{"formula": "CNSc₄", "sg": "P2/m", "xc": "DFT (r2SCAN)", "volume [Å³/atom]": 17.0}
{"formula": "Ge₅Te₆(001)", "sg": "C2", "xc": "DFT (r2SCAN)", "surface energy [J/m2]": 0.11}
{"formula": "O₅TiY₂", "sg": "Cmc2₁", "xc": "hybrid DFT (HSE06)", "calculated least direct gap [eV]": 5.13, "calculated band gap with spin-orbit coupling [eV]": 5.08}
{"formula": "FeNiSb₄", "sg": "P2₁/c", "xc": "DFT (r2SCAN)", "energy of formation [eV/atom]": -0.05}
{"formula": "Au₁₁GaSr", "sg": "C2/m", "xc": "DFT (r2SCAN)", "density [g/cm³]": 15.49, "energy above competing phases [meV/atom]": 7, "cohesive energy [eV/atom]": 3.48, "states at Fermi level [per eV per atom]": 0.24}
{"formula": "Cd₂InLiS₄", "sg": "Pmn2₁", "xc": "DFT (r2SCAN)", "volume [Å³/atom]": 24.1}
{"formula": "As₂Pt₄SiSr₂", "sg": "I-4m2", "xc": "DFT (r2SCAN)", "density [g/cm³]": 10.34, "energy above competing phases [meV/atom]": 141, "cohesive energy [eV/atom]": 4.97, "states at Fermi level [per eV per atom]": 0.53}
{"formula": "N₈Zr₇(1-11)", "sg": "P-1", "xc": "DFT (r2SCAN)", "surface energy [J/m2]": 1.64}
{"formula": "Fe₄O₉Ti₂(10-13)", "sg": "P-3", "xc": "DFT (r2SCAN)", "work function [eV]": 4.90}
{"formula": "RbAg3Te2", "sg": "C2/m", "xc": "r2SCAN+rVV10", "density [g/cm³]": 6.55, "energy above competing phases [meV/atom]": -19, "cohesive energy [eV/atom]": 3.01}
{"formula": "Cu₄Mo₅O₁₇", "sg": "P-1", "xc": "hybrid DFT (HSE06)", "calculated band gap [eV]": 1.67}
{"formula": "zirconium(III) nitride", "sg": "P-6m2", "case": "non-spin-polarized", "xc": "r2SCAN+rVV10", "density [g/cm³]": 7.13, "cohesive energy [eV/atom]": 7.00, "states at Fermi level [per eV per atom]": 0.883, "experiment": "ZrN (NaCl type, Fm-3m): cohesive energy = 7.25 eV per atom; ZrN (fcc, Fm-3m): density = 7.09 g/cm³"}
{"formula": "AlEr₃N", "sg": "Pm-3m", "xc": "DFT (r2SCAN)", "energy of formation [eV/atom]": -1.11}
{"formula": "WSi", "sg": "P4/nmm", "case": "(001) surface, sites: 2", "xc": "the study of adsorption in the RPA (on RPBE's orbitals and structures)", "energy of CO on one atom less that at its best other site, in the RPA [eV]": 0.14}
{"formula": "ZrTaN3", "sg": "Pnma", "xc": "DFT (r2SCAN)", "bulk modulus [GPa]": 265}
{"formula": "O₂₅P₆Sr₁₀(0001)", "sg": "P3", "xc": "DFT (r2SCAN)", "surface energy [J/m2]": 0.72}
{"formula": "In32RhS31", "sg": "P1", "xc": "DFT (r2SCAN)", "density [g/cm³]": 5.04, "energy above competing phases [meV/atom]": 46, "cohesive energy [eV/atom]": 3.37}
{"formula": "TmPt2Si", "sg": "Pnma", "xc": "DFT (r2SCAN)", "volume [Å³/atom]": 17.0}
{"formula": "gallium monoselenide", "sg": "Pnnm", "xc": "DFT (r2SCAN)", "volume [Å³/atom]": 26.3, "experiment": "GaSe (P63/mmc): volume = 24.24 Å³/atom (diffraction)"}
{"formula": "AgGaS₃Zn", "sg": "C222₁", "xc": "hybrid DFT (HSE06)", "calculated band gap [eV]": 2.40}
{"formula": "MgSSeZn", "sg": "P3m1", "case": "As_Se", "xc": "r2SCAN, against HSE06's band edges", "defect's acceptor level, above the valence-band top [eV]": 1.17, "defect's deepest level, from the nearer band edge [eV]": 1.17}
{"formula": "La16RePd15Sb32", "sg": "I-42m", "case": "(110) surface", "xc": "r2SCAN+rVV10", "surface energy [J/m2]": 1.05}
{"formula": "SSb(10-1)", "sg": "P2₁/c", "xc": "r2SCAN+rVV10", "surface energy [J/m2]": 0.19}
{"formula": "NiO₆Si₂Zn(110)", "sg": "C2/c", "xc": "DFT (r2SCAN)", "surface energy [J/m2]": 1.04}
{"formula": "double perovskite MgO₆Sr₂U", "xc": "r2SCAN+rVV10", "elongation of the equilibrium shape": 1.02, "flatness of the equilibrium shape": 1.01, "share of the equilibrium shape on its main form of face [%]": 16, "mean surface energy of the equilibrium shape [J/m²]": 1.31, "formation energy of a 5 nm particle [eV per atom]": -3.215, "sphericity of the equilibrium shape": 0.959}
{"formula": "Ge₇La₄", "sg": "C222₁", "xc": "DFT (r2SCAN)", "density [g/cm³]": 6.56, "energy above competing phases [meV/atom]": 1, "cohesive energy [eV/atom]": 4.72, "states at Fermi level [per eV per atom]": 0.39}
{"formula": "AgBaH₄Na(11-20)", "sg": "P3m1", "xc": "the study of adsorption in HSE06+D4 (starting from r2SCAN's structures)", "adsorption energy of CO by HSE06+D4 [eV]": -0.24}
{"formula": "RhSbSc", "sg": "Pnma", "xc": "DFT (r2SCAN)", "net moment [μB/atom]": 0.00}
{"formula": "GeRhSc", "sg": "P-62m", "xc": "DFT (r2SCAN)", "volume [Å³/atom]": 16.4}
{"formula": "Ga2GeO5", "sg": "Pnma", "case": "(010) surface", "xc": "DFT (r2SCAN)", "ionization energy [eV]": 8.02}
{"formula": "CSSc₂", "sg": "R-3m", "xc": "hybrid DFT (HSE06)", "calculated band gap [eV]": 0.19}
{"formula": "Zr2Mn3Ir", "sg": "R-3m", "case": "(01-15) surface", "xc": "DFT (r2SCAN)", "work function [eV]": 4.03}